First-principles data

When Li7Sn2 (space group #65) is calculated with PBEsol, the density of states within about 0.4 eV of the Fermi level is 0.169 states/eV per atom.
When As2Ga2InN (space group #156) is calculated with PET-OMAD-S (machine-learned potential) (remark: without LO-TO splitting), the highest zone-center phonon frequency is 552 cm⁻¹.
We ran SevenNet-0 (machine-learned potential) on Pb3Si (space group P-4m2) (remark: doubtful: it relaxed to a cell whose proportions differ from the given one's by over 8%) and found that its formation energy is 0.44 eV per atom.
We ran LDA on BiCl6Cs2In (space group #123) (+3% shear strain between [110] and [001]) (remark: doubtful) and found that its density of states within about 0.2 eV of the Fermi level is 0.163 states/eV per atom.
We ran PET-OMAD-S (machine-learned potential) on CaClMoS2 (space group #119) (+3% uniaxial strain along [100]) and found that its energy relative to the unstrained cell is 3.969 meV/atom and its uniaxial stress, positive in tension is 1.831 GPa.
We ran PBE+D3(BJ) on GaAs (gallium(III) arsenide) (space group #194) (at 12 GPa) and found that its volume is 16.9 Å³ per atom. In experiments on GaAs (F-43m) at ambient pressure, the volume is 22.59 Å³/atom (diffraction).
When ordered PbSe0.5Te0.5 (space group #115) is calculated with HSEsol, the calculated smallest direct gap is 1.111 eV. Experiment gives PbSe0.5Te0.5 (alloy, Fm-3m) a band gap of 0.3 eV (300 K, optical gap).
We ran PBEsol on BCoFe (space group #8) and found that its lattice constant a is 7.067 Å, its lattice constant b is 4.144 Å, its lattice constant c is 6.990 Å, its density is 8.149 g/cm³, its mean distance to the nearest neighbour is 2.095 Å and its β of the conventional cell is 90.09 °.